At the PBEsol level, sphalerite-type CdSe shows a K0 of 52 GPa. Experiment gives CdSe (P63mc) a bulk modulus of 53 GPa.
According to PBE0, CuInTe2 (space group I-42d) has a K0 of 47 GPa. In the lab, it shows a bulk modulus of 36 GPa (chalcopyrite).
According to vdW-DF-cx, rock-salt CsF has a K0 of 23 GPa. In experiments on CsF (Fm-3m), the bulk modulus is 23.89 GPa (NaCl structure, 298 K, from single-crystal elastic constants).
According to PBE0, titanite-type CaSi2O5 (space group C2/c) has a K0 of 180 GPa. Experimentally, it has a bulk modulus of 178.2 GPa (titanite A2/a, isothermal, A2/a phase stable above about 0.2 GPa, K' fixed at 4, high-pressure X-ray diffraction).
According to revTPSS, MnP-type NiSi has a K0 of 191 GPa. As measured, it has a bulk modulus of 165 GPa (powder, 300 K, synchrotron X-ray diffraction in a diamond anvil cell).
At the AM05 level, Fe7C3 (space group Pnma) shows a K0 of 265 GPa. As measured, Fe7C3 (phase not stated) has a bulk modulus of 186 GPa (300 K, ferromagnetic, powder X-ray diffraction).
At the r²SCAN0 level, YAG (Y3Al5O12) shows a K0 of 197 GPa. Experimentally, it has a bulk modulus of 185 GPa (single crystal, 295 K, from measured single-crystal elastic constants).
At the r²SCAN, Reuss's bound, as under hydrostatic pressure level, CsTi3Bi5 (space group P6/mmm) shows a K0 of 18 GPa.
At the rev-vdW-DF2 level, cubic Laves phase HfV2 shows a K0 of 152 GPa. Experimentally, it has a bulk modulus of 117 GPa (sound velocity).
At the vdW-DF2 level, zinc-blende InAs shows a K0 of 37 GPa. Measurements on it find a bulk modulus of 59.1 GPa (300 K, average of literature values).
According to AFQMC, under hydrostatic pressure, B3 AlP (at the r2SCAN geometry) (remark: in a supercell of 8 atoms, carried to the infinite crystal by the RPA) has a K0 of 94 GPa. Experimentally, it has a bulk modulus of 95 GPa.
According to PBEsol, tetragonal TbPO4 has a K0 of 150 GPa.
At the HSE06+D3, Reuss's bound, as under hydrostatic pressure level, BiMn2O5 (space group Pbam) shows a K0 of 146 GPa. Experimentally, it has a bulk modulus of 138 GPa (synchrotron powder XRD in diamond anvil cell).
At the r²SCAN0 level, wurtzite AlN (space group P63mc) shows a K0 of 222 GPa. In the lab, it shows a bulk modulus of 210 GPa (wurtzite, 300 K, adiabatic, derived from single-crystal stiffnesses).
At the vdW-DF2 level, chrysoberyl (BeAl2O4) shows a K0 of 203 GPa. In experiments on BeAl2O4 (Pnma), the bulk modulus is 240 GPa (chrysoberyl, single crystal, 298 K, adiabatic).
According to BLYP, Reuss's bound, as under hydrostatic pressure, ferroelectric NaNO2 has a K0 of 22 GPa. Experiment gives it a bulk modulus of 21.9 GPa (single crystal, diamond-anvil single-crystal XRD).
At the r²SCANh level, B1 MgS shows a K0 of 81 GPa. As measured, it has a bulk modulus of 78.9 GPa (powder, high-pressure equation of state).
At the BEEF-vdW level, cubic FeS2 shows a K0 of 141 GPa. When it is measured, the bulk modulus is 148 GPa (pyrite, 298 K, Drickamer press XRD compression).
According to r²SCAN0, rock-salt CrN (space group Fm-3m) has a K0 of 288 GPa. As measured, it has a bulk modulus of 257 GPa (powder, 300 K, synchrotron X-ray diffraction in a large-volume press).
According to vdW-DF-cx, cubic Laves phase LaAl2 (space group Fd-3m) has a K0 of 72 GPa. In the lab, LaAl2 (Fd-3m) shows a bulk modulus of 69 GPa.
According to r²SCAN, Reuss's bound at 300 K, Rh (space group Fm-3m) has a K0 of 270 GPa. In experiments on Rh (Fm-3m), the bulk modulus is 270.4 GPa (298 K, isothermal).
At the rev-vdW-DF2 level, Cs2W3O9(TeO3) (space group P63) shows a K0 of 58 GPa.
According to BEEF-vdW, sinoite (Si2ON2) has a K0 of 125 GPa.
At the PBEsol, Reuss's bound at 300 K, on the crystal relaxed again in that level, bcc Li shows a K0 of 12 GPa. In the lab, it shows a bulk modulus of 11.1 GPa (polycrystal, 295 K, ultrasonic pulse-echo).